Relaxed structures from a DFT study of Ca on Mo's site in MoS2 (R3m)

They can include metastable forms and reference structures, such as a clean host or a free molecule. Learned potentials proposed many of the starting structures, and made any amorphous part.

A periodic cell (CaMo15S32, net moment 2 μB), relaxed in HSE06:
48
Lattice="6.3508 -3.6667 -6.1949 0 7.3333 -6.1949 6.3508 3.6667 6.1949" pbc="T T T"
Ca 6.355 3.657 -12.371
S 6.354 -1.581 -7.764
S 3.229 3.628 -7.753
S 9.478 3.628 -7.754
S 6.353 3.668 -7.761
S 1.804 6.299 -7.776
S 10.906 6.299 -7.778
S 4.831 6.397 -7.755
S 7.876 6.397 -7.756
S 4.756 0.99 -7.749
S 7.951 0.989 -7.749
Mo 4.775 -0.782 -6.195
Mo 7.935 -0.783 -6.195
Mo 3.179 1.837 -6.198
Mo 6.355 1.874 -6.199
Mo 1.702 4.524 -6.2
Mo 11.007 4.524 -6.202
Mo 4.8 4.57 -6.203
Mo 7.909 4.57 -6.204
Mo 3.29 7.26 -6.2
Mo 9.419 7.26 -6.203
S 6.354 -1.567 -4.618
S 4.754 0.996 -4.642
S 7.955 0.996 -4.642
S 3.235 3.628 -4.645
S 9.474 3.628 -4.646
S 6.355 3.673 -4.646
S 1.823 6.288 -4.612
S 10.885 6.288 -4.614
S 4.836 6.394 -4.646
S 7.874 6.394 -4.647
S 3.147 1.822 -1.508
S 6.354 1.844 -1.539
S 9.56 1.824 -1.509
S 4.774 4.578 -1.536
S 7.934 4.579 -1.536
S 6.355 7.363 -1.513
Mo 6.355 0.005 -0.006
Mo 4.763 2.747 0
Mo 7.946 2.747 0
Mo 3.179 5.503 -0.004
Mo 6.355 5.503 -0.001
S 3.147 1.818 1.504
S 6.355 1.84 1.538
S 9.561 1.817 1.502
S 4.774 4.58 1.537
S 7.934 4.579 1.537
S 6.354 7.368 1.502

A periodic cell (CaMo15S32, charge -1, net moment 1 μB), relaxed in HSE06:
48
Lattice="6.3508 -3.6667 -6.1949 0 7.3333 -6.1949 6.3508 3.6667 6.1949" pbc="T T T"
S 6.351 -1.603 -7.765
S 3.237 3.631 -7.754
S 9.469 3.627 -7.754
S 6.352 3.666 -7.76
S 1.795 6.3 -7.778
S 10.899 6.293 -7.783
S 7.877 6.397 -7.755
S 4.763 0.982 -7.746
S 7.951 0.973 -7.745
S 4.82 6.404 -7.745
Mo 4.781 -0.799 -6.196
Mo 7.946 -0.816 -6.196
Mo 3.188 1.841 -6.197
Mo 6.358 1.87 -6.199
Mo 1.714 4.536 -6.2
Mo 10.997 4.525 -6.201
Mo 4.8 4.569 -6.202
Mo 7.906 4.568 -6.203
Mo 3.275 7.294 -6.2
Mo 9.41 7.276 -6.201
S 4.824 6.401 -4.654
S 6.351 -1.597 -4.622
S 4.762 0.987 -4.645
S 7.953 0.978 -4.648
S 3.242 3.631 -4.642
S 9.466 3.627 -4.645
S 6.354 3.671 -4.645
S 1.808 6.295 -4.613
S 10.884 6.286 -4.609
S 7.875 6.394 -4.645
S 3.166 1.829 -1.517
S 6.358 1.843 -1.533
S 9.555 1.822 -1.509
S 4.777 4.589 -1.534
S 7.94 4.588 -1.533
S 6.351 7.378 -1.508
Mo 6.356 -0.003 -0.005
Mo 4.766 2.754 0
Mo 7.952 2.753 0
Mo 3.176 5.504 -0.003
Mo 6.36 5.512 0
Ca 6.345 10.975 0.009
S 3.165 1.825 1.51
S 6.358 1.84 1.533
S 9.557 1.817 1.503
S 4.777 4.589 1.537
S 7.941 4.589 1.536
S 6.35 7.385 1.497

A periodic cell (CaMo15S32, charge -2), relaxed in HSE06:
48
Lattice="6.3508 -3.6667 -6.1949 0 7.3333 -6.1949 6.3508 3.6667 6.1949" pbc="T T T"
S 6.355 -1.596 -7.758
S 4.762 0.98 -7.75
S 6.354 3.668 -7.762
S 1.783 6.304 -7.766
S 10.928 6.305 -7.768
S 7.946 0.98 -7.749
S 3.224 3.634 -7.749
S 9.484 3.634 -7.748
S 4.819 6.402 -7.746
S 7.889 6.402 -7.747
Mo 4.772 -0.808 -6.195
Mo 7.938 -0.808 -6.193
Mo 3.192 1.84 -6.2
Mo 9.518 1.84 -6.198
Mo 6.355 1.871 -6.201
Mo 1.677 4.533 -6.2
Mo 11.033 4.534 -6.201
Mo 4.8 4.568 -6.206
Mo 7.91 4.569 -6.206
Ca 0.004 7.328 -6.186
Mo 3.266 7.28 -6.196
Mo 9.444 7.28 -6.2
S 3.23 3.635 -4.653
S 9.479 3.637 -4.653
S 4.824 6.396 -4.655
S 7.887 6.397 -4.656
S 6.354 -1.588 -4.623
S 4.763 0.987 -4.644
S 7.946 0.988 -4.644
S 6.355 3.674 -4.648
S 1.794 6.299 -4.622
S 10.915 6.3 -4.622
S 3.152 1.822 -1.509
S 6.353 1.841 -1.532
S 9.554 1.824 -1.511
S 4.768 4.581 -1.531
S 7.938 4.582 -1.533
S 6.354 7.355 -1.515
Mo 6.355 -0.005 -0.006
Mo 4.758 2.745 0.003
Mo 7.95 2.746 0.001
Mo 6.354 5.504 0.001
S 3.152 1.819 1.51
S 6.355 1.837 1.532
S 9.555 1.819 1.507
S 4.768 4.583 1.535
S 7.942 4.583 1.534
S 6.354 7.361 1.503

A periodic cell (CaMo15S32, charge -3, net moment 1 μB), relaxed in HSE06 with forces of up to 0.12 eV/Å left:
48
Lattice="6.3508 -3.6667 -6.1949 0 7.3333 -6.1949 6.3508 3.6667 6.1949" pbc="T T T"
Ca 6.355 3.665 -12.378
S 6.354 -1.616 -7.778
S 4.766 0.971 -7.751
S 7.942 0.971 -7.751
S 6.354 3.668 -7.76
S 1.769 6.315 -7.777
S 10.941 6.316 -7.779
S 3.22 3.642 -7.749
S 9.488 3.643 -7.749
S 4.812 6.401 -7.745
S 7.897 6.401 -7.745
Mo 4.765 -0.816 -6.196
Mo 7.944 -0.816 -6.195
Mo 3.197 1.843 -6.201
Mo 9.512 1.843 -6.201
Mo 6.355 1.866 -6.203
Mo 1.671 4.532 -6.199
Mo 11.038 4.533 -6.199
Mo 4.797 4.569 -6.204
Mo 7.913 4.57 -6.204
Mo 3.264 7.289 -6.195
Mo 6.355 7.322 -6.2
Mo 9.446 7.289 -6.197
S 3.226 3.64 -4.652
S 9.483 3.641 -4.652
S 6.355 3.671 -4.651
S 4.817 6.396 -4.653
S 7.893 6.396 -4.653
S 6.354 -1.603 -4.605
S 4.767 0.977 -4.647
S 7.942 0.978 -4.647
S 1.782 6.308 -4.605
S 10.928 6.308 -4.606
S 3.155 1.822 -1.51
S 6.353 1.837 -1.531
S 9.551 1.823 -1.511
S 4.767 4.584 -1.532
S 7.941 4.584 -1.532
S 6.354 7.358 -1.514
Mo 4.759 2.746 0.001
Mo 7.949 2.747 0
Mo 6.354 5.506 0
S 3.153 1.82 1.507
S 6.354 1.836 1.532
S 9.554 1.82 1.506
S 4.765 4.585 1.533
S 7.944 4.585 1.532
S 6.354 7.363 1.503

A periodic cell (CaMo15S32, charge -4), relaxed in HSE06:
48
Lattice="6.3508 -3.6667 -6.1949 0 7.3333 -6.1949 6.3508 3.6667 6.1949" pbc="T T T"
Ca 6.368 3.677 -12.37
S 6.365 -1.625 -7.794
S 6.365 3.674 -7.754
S 1.772 6.329 -7.784
S 10.961 6.331 -7.785
S 4.778 0.966 -7.747
S 7.952 0.967 -7.747
S 3.228 3.654 -7.746
S 9.501 3.655 -7.746
S 4.816 6.409 -7.739
S 7.915 6.408 -7.74
Mo 4.757 -0.819 -6.196
Mo 7.972 -0.818 -6.195
Mo 3.213 1.852 -6.201
Mo 6.366 1.867 -6.202
Mo 9.519 1.852 -6.2
Mo 1.675 4.528 -6.196
Mo 11.056 4.53 -6.196
Mo 4.805 4.577 -6.2
Mo 7.927 4.577 -6.2
Mo 3.279 7.313 -6.192
Mo 6.367 7.322 -6.197
Mo 9.454 7.314 -6.193
S 4.778 0.973 -4.651
S 3.233 3.647 -4.65
S 6.366 3.672 -4.652
S 4.824 6.403 -4.65
S 7.91 6.404 -4.65
S 6.365 -1.605 -4.586
S 7.953 0.974 -4.65
S 9.498 3.648 -4.649
S 1.788 6.315 -4.59
S 10.945 6.318 -4.59
S 3.174 1.831 -1.511
S 6.364 1.84 -1.529
S 9.554 1.831 -1.512
S 4.774 4.593 -1.531
S 7.954 4.594 -1.531
S 6.364 7.363 -1.512
Mo 4.774 2.756 0.001
Mo 7.957 2.756 0
Mo 6.365 5.511 0
S 3.171 1.831 1.508
S 6.365 1.84 1.532
S 9.559 1.831 1.507
S 4.773 4.595 1.531
S 7.958 4.595 1.53
S 6.365 7.365 1.503

A periodic cell (CaMo15S32, charge -2, net moment 2 μB), relaxed in HSE06:
48
Lattice="6.3508 -3.6667 -6.1949 0 7.3333 -6.1949 6.3508 3.6667 6.1949" pbc="T T T"
S 6.352 -1.623 -7.771
S 3.237 3.634 -7.756
S 9.469 3.632 -7.756
S 6.353 3.664 -7.759
S 1.779 6.304 -7.784
S 10.923 6.303 -7.785
S 7.89 6.399 -7.751
S 4.763 0.968 -7.747
S 7.947 0.961 -7.747
S 4.809 6.404 -7.746
Mo 4.77 -0.817 -6.197
Mo 7.954 -0.829 -6.196
Mo 3.19 1.84 -6.2
Mo 9.518 1.838 -6.201
Mo 6.356 1.862 -6.202
Mo 1.72 4.537 -6.199
Mo 10.988 4.531 -6.199
Mo 4.798 4.569 -6.203
Mo 7.909 4.568 -6.202
Ca 0.003 7.313 -6.174
Mo 3.277 7.316 -6.198
Mo 6.354 7.319 -6.2
Mo 9.421 7.297 -6.198
S 7.948 0.967 -4.65
S 4.816 6.401 -4.652
S 6.352 -1.607 -4.612
S 4.762 0.974 -4.65
S 3.243 3.63 -4.644
S 9.464 3.627 -4.643
S 6.353 3.666 -4.649
S 1.8 6.293 -4.597
S 10.902 6.291 -4.596
S 7.885 6.396 -4.647
S 3.17 1.832 -1.52
S 6.356 1.838 -1.53
S 9.548 1.827 -1.515
S 4.774 4.593 -1.535
S 7.937 4.592 -1.534
S 6.354 7.387 -1.501
Mo 4.765 2.757 -0.002
Mo 7.95 2.756 -0.002
Mo 6.356 5.516 -0.001
S 3.169 1.831 1.512
S 6.357 1.836 1.527
S 9.55 1.825 1.506
S 4.772 4.593 1.533
S 7.939 4.592 1.533
S 6.354 7.392 1.492

A periodic cell (CaMo15S32, charge -1, net moment 3 μB), relaxed in HSE06:
48
Lattice="6.3508 -3.6667 -6.1949 0 7.3333 -6.1949 6.3508 3.6667 6.1949" pbc="T T T"
Ca 6.355 3.665 -12.371
S 6.354 -1.606 -7.787
S 3.227 3.635 -7.753
S 9.481 3.636 -7.753
S 6.354 3.668 -7.759
S 1.784 6.309 -7.79
S 10.925 6.31 -7.791
S 4.82 6.397 -7.751
S 7.888 6.397 -7.752
S 4.76 0.978 -7.749
S 7.947 0.979 -7.749
Mo 4.767 -0.797 -6.197
Mo 7.942 -0.796 -6.197
Mo 3.182 1.839 -6.2
Mo 6.354 1.869 -6.201
Mo 1.698 4.527 -6.199
Mo 11.011 4.527 -6.199
Mo 4.798 4.57 -6.201
Mo 7.911 4.57 -6.202
Mo 3.282 7.274 -6.199
Mo 9.428 7.274 -6.199
S 6.354 -1.59 -4.598
S 4.759 0.983 -4.647
S 7.95 0.984 -4.647
S 3.232 3.632 -4.645
S 9.478 3.632 -4.645
S 6.355 3.669 -4.647
S 1.802 6.297 -4.594
S 10.907 6.297 -4.595
S 4.825 6.394 -4.646
S 7.885 6.395 -4.646
S 3.153 1.826 -1.51
S 6.354 1.838 -1.537
S 9.555 1.826 -1.51
S 4.773 4.582 -1.537
S 7.935 4.582 -1.536
S 6.354 7.366 -1.511
Mo 6.355 -0.003 -0.004
Mo 4.766 2.75 -0.001
Mo 7.943 2.75 -0.001
Mo 3.176 5.505 -0.005
Mo 6.354 5.506 -0.001
S 3.151 1.823 1.502
S 6.354 1.837 1.536
S 9.558 1.823 1.501
S 4.772 4.582 1.535
S 7.936 4.582 1.535
S 6.354 7.37 1.5

A periodic cell (CaMo15S32, net moment 2 μB), relaxed in DD-RSH-CAM:
48
Lattice="6.3508 -3.6667 -6.1949 0 7.3333 -6.1949 6.3508 3.6667 6.1949" pbc="T T T"
Ca 6.355 3.657 -12.37
S 6.354 -1.58 -7.765
S 3.228 3.628 -7.752
S 9.479 3.628 -7.753
S 6.353 3.667 -7.76
S 1.805 6.298 -7.778
S 10.905 6.299 -7.78
S 4.83 6.398 -7.754
S 7.877 6.398 -7.755
S 4.755 0.989 -7.748
S 7.952 0.988 -7.748
Mo 4.774 -0.786 -6.195
Mo 7.936 -0.786 -6.194
Mo 3.179 1.837 -6.198
Mo 6.355 1.872 -6.199
Mo 1.699 4.526 -6.2
Mo 11.01 4.526 -6.202
Mo 4.799 4.571 -6.203
Mo 7.909 4.571 -6.204
Mo 3.289 7.262 -6.2
Mo 9.421 7.262 -6.203
S 6.354 -1.566 -4.616
S 4.754 0.995 -4.643
S 7.955 0.995 -4.644
S 3.234 3.628 -4.646
S 9.475 3.629 -4.647
S 6.355 3.673 -4.647
S 1.824 6.288 -4.61
S 10.884 6.287 -4.611
S 4.835 6.395 -4.646
S 7.875 6.395 -4.648
S 3.148 1.823 -1.509
S 6.354 1.843 -1.539
S 9.559 1.825 -1.511
S 4.774 4.578 -1.536
S 7.933 4.579 -1.536
S 6.355 7.362 -1.515
Mo 6.355 0.005 -0.006
Mo 4.763 2.746 0
Mo 7.946 2.746 0
Mo 3.18 5.503 -0.004
Mo 6.355 5.504 -0.001
S 3.149 1.819 1.505
S 6.355 1.839 1.538
S 9.56 1.819 1.503
S 4.775 4.579 1.537
S 7.934 4.579 1.537
S 6.354 7.368 1.502

A periodic cell (CaMo15S32, charge -1, net moment 1 μB), relaxed in DD-RSH-CAM:
48
Lattice="6.3508 -3.6667 -6.1949 0 7.3333 -6.1949 6.3508 3.6667 6.1949" pbc="T T T"
S 6.351 -1.601 -7.766
S 3.237 3.63 -7.754
S 9.469 3.627 -7.753
S 6.352 3.666 -7.759
S 1.796 6.299 -7.78
S 10.898 6.292 -7.784
S 7.877 6.397 -7.755
S 4.763 0.981 -7.744
S 7.951 0.973 -7.744
S 4.82 6.404 -7.745
Mo 4.78 -0.801 -6.195
Mo 7.945 -0.818 -6.196
Mo 3.188 1.841 -6.197
Mo 6.358 1.869 -6.199
Mo 1.715 4.537 -6.2
Mo 10.996 4.527 -6.201
Mo 4.8 4.569 -6.202
Mo 7.906 4.569 -6.203
Mo 3.274 7.295 -6.2
Mo 9.411 7.277 -6.201
S 4.824 6.402 -4.654
S 6.352 -1.596 -4.621
S 4.762 0.986 -4.646
S 7.953 0.977 -4.648
S 3.242 3.63 -4.643
S 9.466 3.627 -4.645
S 6.354 3.671 -4.646
S 1.81 6.294 -4.611
S 10.882 6.285 -4.608
S 7.875 6.395 -4.645
S 3.166 1.829 -1.518
S 6.358 1.844 -1.533
S 9.555 1.822 -1.51
S 4.778 4.589 -1.534
S 7.939 4.588 -1.533
S 6.351 7.379 -1.508
Mo 6.356 -0.002 -0.005
Mo 4.765 2.754 0
Mo 7.953 2.753 0
Mo 3.176 5.504 -0.003
Mo 6.36 5.513 0
Ca 6.345 10.973 0.009
S 3.165 1.825 1.51
S 6.358 1.84 1.532
S 9.556 1.817 1.504
S 4.777 4.589 1.536
S 7.94 4.589 1.536
S 6.351 7.386 1.497

A periodic cell (CaMo15S32, charge -2), relaxed in DD-RSH-CAM:
48
Lattice="6.3508 -3.6667 -6.1949 0 7.3333 -6.1949 6.3508 3.6667 6.1949" pbc="T T T"
S 6.354 -1.596 -7.757
S 6.354 3.668 -7.762
S 1.783 6.304 -7.765
S 10.928 6.305 -7.768
S 4.762 0.98 -7.75
S 7.946 0.98 -7.749
S 3.224 3.634 -7.748
S 9.484 3.634 -7.748
S 4.819 6.402 -7.746
S 7.889 6.402 -7.746
Mo 4.772 -0.808 -6.195
Mo 7.938 -0.808 -6.193
Mo 3.192 1.84 -6.2
Mo 9.518 1.84 -6.198
Mo 6.355 1.871 -6.201
Mo 1.677 4.533 -6.2
Mo 11.033 4.533 -6.201
Mo 4.8 4.568 -6.206
Mo 7.91 4.569 -6.206
Ca 0.004 7.328 -6.186
Mo 3.266 7.28 -6.196
Mo 9.444 7.28 -6.2
S 3.23 3.635 -4.653
S 9.479 3.637 -4.653
S 4.824 6.396 -4.655
S 7.887 6.397 -4.656
S 6.354 -1.588 -4.624
S 4.763 0.987 -4.645
S 7.946 0.988 -4.644
S 6.355 3.674 -4.648
S 1.794 6.299 -4.622
S 10.915 6.3 -4.623
S 3.152 1.823 -1.508
S 6.352 1.841 -1.531
S 9.554 1.824 -1.511
S 4.768 4.581 -1.531
S 7.938 4.582 -1.532
S 6.354 7.355 -1.515
Mo 6.355 -0.005 -0.006
Mo 4.758 2.745 0.003
Mo 7.95 2.746 0.001
Mo 6.354 5.504 0.001
S 3.152 1.819 1.51
S 6.355 1.837 1.532
S 9.555 1.819 1.506
S 4.768 4.583 1.535
S 7.942 4.583 1.534
S 6.354 7.361 1.503

A periodic cell (CaMo15S32, charge -3, net moment 1 μB), relaxed in DD-RSH-CAM:
48
Lattice="6.3508 -3.6667 -6.1949 0 7.3333 -6.1949 6.3508 3.6667 6.1949" pbc="T T T"
Ca 6.355 3.665 -12.378
S 6.354 -1.616 -7.778
S 4.766 0.971 -7.751
S 7.942 0.971 -7.75
S 6.354 3.668 -7.759
S 1.769 6.315 -7.777
S 10.941 6.316 -7.779
S 3.22 3.642 -7.748
S 9.488 3.643 -7.748
S 4.812 6.401 -7.745
S 7.897 6.401 -7.745
Mo 4.765 -0.816 -6.196
Mo 7.944 -0.816 -6.195
Mo 3.197 1.843 -6.201
Mo 9.512 1.843 -6.201
Mo 6.355 1.866 -6.203
Mo 1.671 4.532 -6.199
Mo 11.038 4.532 -6.199
Mo 4.797 4.569 -6.204
Mo 7.913 4.57 -6.204
Mo 3.264 7.289 -6.195
Mo 6.355 7.322 -6.2
Mo 9.446 7.289 -6.197
S 3.226 3.64 -4.652
S 9.483 3.641 -4.652
S 6.355 3.671 -4.651
S 4.817 6.396 -4.653
S 7.893 6.396 -4.653
S 6.354 -1.603 -4.605
S 4.767 0.977 -4.647
S 7.942 0.978 -4.647
S 1.782 6.308 -4.606
S 10.928 6.308 -4.606
S 3.155 1.822 -1.51
S 6.353 1.837 -1.531
S 9.551 1.823 -1.511
S 4.767 4.584 -1.532
S 7.94 4.584 -1.532
S 6.354 7.358 -1.514
Mo 4.759 2.746 0.001
Mo 7.949 2.747 0
Mo 6.354 5.506 0
S 3.153 1.82 1.507
S 6.354 1.836 1.531
S 9.554 1.82 1.505
S 4.765 4.585 1.532
S 7.944 4.585 1.532
S 6.354 7.363 1.502

A periodic cell (CaMo15S32, charge -4), relaxed in DD-RSH-CAM:
48
Lattice="6.3508 -3.6667 -6.1949 0 7.3333 -6.1949 6.3508 3.6667 6.1949" pbc="T T T"
Ca 6.368 3.677 -12.37
S 6.365 -1.623 -7.796
S 6.365 3.674 -7.754
S 1.773 6.328 -7.786
S 10.96 6.33 -7.787
S 4.779 0.966 -7.747
S 7.951 0.967 -7.747
S 3.229 3.654 -7.746
S 9.501 3.655 -7.746
S 4.817 6.408 -7.739
S 7.915 6.408 -7.739
Mo 4.761 -0.818 -6.196
Mo 7.969 -0.817 -6.195
Mo 3.213 1.852 -6.201
Mo 6.366 1.868 -6.202
Mo 9.519 1.852 -6.201
Mo 1.678 4.53 -6.196
Mo 11.053 4.532 -6.196
Mo 4.806 4.577 -6.2
Mo 7.927 4.577 -6.2
Mo 3.278 7.31 -6.192
Mo 6.367 7.322 -6.196
Mo 9.455 7.311 -6.193
S 4.778 0.973 -4.651
S 7.952 0.975 -4.65
S 3.234 3.647 -4.651
S 6.366 3.672 -4.652
S 4.824 6.403 -4.651
S 7.909 6.404 -4.651
S 6.364 -1.603 -4.584
S 9.497 3.648 -4.65
S 1.789 6.315 -4.588
S 10.944 6.318 -4.588
S 3.172 1.83 -1.509
S 6.364 1.84 -1.528
S 9.556 1.83 -1.511
S 4.774 4.593 -1.53
S 7.954 4.594 -1.531
S 6.364 7.366 -1.511
Mo 4.773 2.756 0.001
Mo 7.957 2.756 0
Mo 6.365 5.512 0
S 3.169 1.83 1.507
S 6.365 1.84 1.531
S 9.56 1.83 1.505
S 4.773 4.595 1.53
S 7.957 4.595 1.529
S 6.365 7.368 1.502

A periodic cell (CaMo15S32, charge -2, net moment 2 μB), relaxed in DD-RSH-CAM:
48
Lattice="6.3508 -3.6667 -6.1949 0 7.3333 -6.1949 6.3508 3.6667 6.1949" pbc="T T T"
S 6.352 -1.621 -7.773
S 3.238 3.633 -7.755
S 9.468 3.631 -7.756
S 6.353 3.664 -7.758
S 1.78 6.304 -7.786
S 10.922 6.303 -7.787
S 7.89 6.399 -7.75
S 4.763 0.968 -7.746
S 7.947 0.962 -7.746
S 4.81 6.404 -7.746
Mo 4.769 -0.819 -6.197
Mo 7.953 -0.828 -6.196
Mo 3.191 1.84 -6.2
Mo 9.519 1.838 -6.201
Mo 6.356 1.861 -6.202
Mo 1.721 4.538 -6.199
Mo 10.987 4.532 -6.199
Mo 4.798 4.569 -6.203
Mo 7.909 4.568 -6.202
Ca 0.002 7.312 -6.174
Mo 3.277 7.313 -6.198
Mo 6.355 7.319 -6.2
Mo 9.422 7.297 -6.198
S 4.762 0.974 -4.65
S 7.949 0.968 -4.651
S 4.816 6.401 -4.652
S 6.353 -1.605 -4.61
S 3.244 3.629 -4.644
S 9.464 3.627 -4.643
S 6.354 3.666 -4.65
S 1.802 6.293 -4.595
S 10.901 6.291 -4.593
S 7.885 6.396 -4.647
S 3.168 1.832 -1.52
S 6.356 1.838 -1.53
S 9.548 1.827 -1.515
S 4.774 4.593 -1.534
S 7.937 4.592 -1.534
S 6.354 7.389 -1.501
Mo 4.764 2.757 -0.002
Mo 7.95 2.755 -0.002
Mo 6.356 5.517 -0.001
S 3.168 1.83 1.511
S 6.357 1.836 1.526
S 9.55 1.825 1.506
S 4.773 4.593 1.532
S 7.939 4.592 1.532
S 6.354 7.393 1.491

A periodic cell (CaMo15S32, charge -1, net moment 3 μB), relaxed in DD-RSH-CAM:
48
Lattice="6.3508 -3.6667 -6.1949 0 7.3333 -6.1949 6.3508 3.6667 6.1949" pbc="T T T"
Ca 6.355 3.664 -12.371
S 6.354 -1.604 -7.788
S 3.227 3.635 -7.752
S 9.481 3.636 -7.753
S 6.354 3.667 -7.757
S 1.785 6.309 -7.792
S 10.924 6.309 -7.793
S 4.82 6.397 -7.751
S 7.888 6.397 -7.751
S 4.76 0.978 -7.748
S 7.948 0.978 -7.748
Mo 4.768 -0.798 -6.197
Mo 7.942 -0.798 -6.197
Mo 3.181 1.838 -6.199
Mo 6.355 1.868 -6.201
Mo 1.697 4.528 -6.199
Mo 11.012 4.529 -6.199
Mo 4.798 4.57 -6.201
Mo 7.912 4.57 -6.202
Mo 3.281 7.274 -6.199
Mo 9.429 7.273 -6.2
S 6.354 -1.588 -4.597
S 4.758 0.983 -4.647
S 7.951 0.983 -4.648
S 3.231 3.632 -4.645
S 9.478 3.632 -4.646
S 6.355 3.669 -4.648
S 1.803 6.297 -4.592
S 10.906 6.297 -4.592
S 4.825 6.395 -4.646
S 7.885 6.395 -4.646
S 3.153 1.826 -1.51
S 6.354 1.838 -1.537
S 9.554 1.827 -1.51
S 4.773 4.581 -1.537
S 7.934 4.582 -1.536
S 6.354 7.366 -1.511
Mo 6.355 -0.003 -0.004
Mo 4.766 2.749 -0.002
Mo 7.943 2.749 -0.001
Mo 3.177 5.505 -0.005
Mo 6.354 5.506 -0.002
S 3.151 1.824 1.502
S 6.354 1.836 1.535
S 9.557 1.823 1.501
S 4.772 4.582 1.535
S 7.936 4.582 1.535
S 6.354 7.37 1.5
